First-principles data

Calculations on a (010)-oriented PbSnS3 surface (Pnma, no. 62) (7.8 Å thick) with HISS yield a theoretical smallest direct gap of 3.470 eV. Experiment gives bulk PbSnS3 (orthorhombic, Pnma) a band gap of 1.05 eV. With DFT-HSE06, we obtain for ordered Mg0.625Zn0.375O (P2/m, no. 10) a theoretical widest gap near the Fermi level of 4.787 eV and a theoretical gap between filled and empty levels of 4.787 eV. Calculations on a neutral vanadium monovacancy in ZrVO4 (P2/c, no. 13) (supercell size: 24 atoms) with DFT-r2SCAN yield a mean outward shift of the defect site's first shell of neighbours of 0.199 Å and a largest shift of a host atom of 0.309 Å. With MACE-MPA-0 (machine-learned potential), we obtain for BeCdSnPbAs4 (I-4, no. 82) a bulk modulus of 55 GPa. With DFT-r2SCAN, we obtain for a (10-10)-oriented Rb2NaIrBr6 surface (P-3m1, no. 164) (6.4 Å thick) a surface energy of 0.11 J/m2. With DFT-PBEsol, we obtain for a (11-20)-oriented Nb10Ge7 surface (P-31m, no. 162) (7.8 Å thick) a theoretical band gap of 0.00 eV. With MACE-MPA-0 (machine-learned potential), we obtain for a (110)-oriented Ga-III surface (10.0 Å thick) a surface energy of 0.51 J/m2. Measurements on Ga (Cmce) find a mean surface energy of 0.767 J/m² (283 to 293 K). Calculations on RhSn4 (Ccce) with DFT-PBEsol yield a density of states within about 0.2 eV of the Fermi level of 0.394 states/eV per atom. Calculations on the (110) surface of Mg4La2NiAu (Amm2) (9.7 Å film) with DFT-HSE06 yield a theoretical band gap of 0.00 eV. Calculations on double perovskite Ca2FeMoO6 with PET-OMat-S (machine-learned potential) yield a volume of 12.1 Å³/atom. Experimentally, it has a volume of 11.52 Å³/atom (diffraction). Calculations on kyanite (Al2SiO5) with DFT-HSE06 yield a theoretical widest gap near the Fermi level of 7.722 eV and a theoretical gap between filled and empty levels of 7.722 eV. As measured, it has a band gap of 9.4 eV (kyanite, 300 K, normal-incidence specular reflectance). Calculations on a (110)-oriented Ni5As surface (C2/m, no. 12) (4.1 Å thick) with PET-OMat-S (machine-learned potential) yield a surface energy of 1.54 J/m2. With DFT-PBEsol, we obtain for Pt2Al (Pnma, no. 62) a volume of 14.4 Å³/atom. With DFT (LDA), we obtain for a (001)-oriented CaCuBi surface (P4/nmm, no. 129) (13.8 Å thick) a theoretical band gap of 0.00 eV. Calculations on MoInO4 (P21/c) with PBEsol+DMFT yield a largest lasting moment of a d shell in the paramagnet of 0.582 μB, a largest instantaneous moment of a d shell of 1.647 μB and a mass enhancement of the quasiparticles of 1.651. Calculations on a (100)-oriented B3N2P surface (I-4m2, no. 119) (4.2 Å thick) with TASK yield a work function of 4.81 eV. Calculations on Rh3CuAl2 (P4/mmm, no. 123) with HSE12s yield a density of states within about 0.4 eV of the Fermi level of 0.320 states/eV per atom. With DFT-HSE06, we obtain for Hf6FeSe2 (P31m, no. 157) a density of states within about 0.4 eV of the Fermi level of 0.429 states/eV per atom. With DFT-HSE06, we obtain for a (100)-oriented LaPt3Sb surface (I4mm, no. 107) (8.3 Å thick) (remark: doubtful: it includes the strain energy of another functional's geometry) a surface energy of 1.03 J/m2. Calculations on HfPt2NiSi4 (Pm, no. 6) with DFT-r2SCAN yield a lattice constant a of 5.417 Å, a lattice constant b of 3.706 Å and a lattice constant c of 5.944 Å. With SG4, we obtain for Ba8Te2SeSI4 (Immm, no. 71) (remark: doubtful: it includes the strain energy of another functional's geometry) a formation energy of -1.66 eV/atom. With SevenNet-0 (machine-learned potential), we obtain for Cu8P (I4/mmm, no. 139) a lowest optical phonon at the zone centre (negative if imaginary) of 89.76 cm⁻¹. With HISS, we obtain for the (10-10) surface of YPt2Sn (P63/mmc) (3.9 Å film) (remark: doubtful: it includes the strain energy of another functional's geometry) a surface energy of 1.91 J/m2. With r²SCAN+rVV10, we obtain for a neutral Ni monovacancy (next to 8 Ni, 2 Ta and 2 Zn) in TaNi6Zn (P4/mmm, no. 123) (supercell size: 32 atoms) a density of states within about 0.4 eV of the Fermi level of 0.749 states/eV per atom.